Simulation summary

Compound; Space group; System; Theory; Remark; Result; experimental value
ordered Cd0.4Zn0.6O; Cm; -; r2SCAN0; -; volume 13.2 Å³ per atom; -
BaAuSn; P-6m2; -; PBEsol; doubtful: it relaxed to a cell whose proportions differ from the given one's by over 8%; volume 29.5 Å³ per atom; -
1T-tantalum disulfide; -; (0001)-plane biaxial strain: +2.4%; rVV10; without LO-TO splitting; highest zone-center phonon frequency 350 cm⁻¹; unstrained TaS2 (2H, P63/mmc): highest zone-centre phonon 404 cm⁻¹ (single crystal, 300 K, Raman spectroscopy)
AuCu3; Pmmm; -; HSE06; doubtful: it includes the strain energy of another functional's geometry; formation energy -0.04 eV per atom; AuCu3 (L12, Pm-3m): formation enthalpy -26.8 kJ/mol
rhombohedral antimony; -; biaxially strained by +1% in the (11-20) plane, cell otherwise fixed; r2SCAN; -; lowest optical phonon at the zone centre (negative if imaginary) 114.1 cm⁻¹; -
Y6C2NO3; C2/m; at 4 GPa; r2SCAN+SOC; -; volume 14.5 Å³ per atom; -
ordered YFe2Si1.5Ge0.5; Amm2; -; PBEsol+DMFT; -; "largest lasting moment of a d shell in the paramagnet 0.349 μB; largest instantaneous moment of a d shell 1.721 μB; mass enhancement of the quasiparticles 1.419"; -
ordered Ta0.5Nb0.5Au4; Cmmm; -; PBEsol; without LO-TO splitting; highest zone-center phonon frequency 208 cm⁻¹; -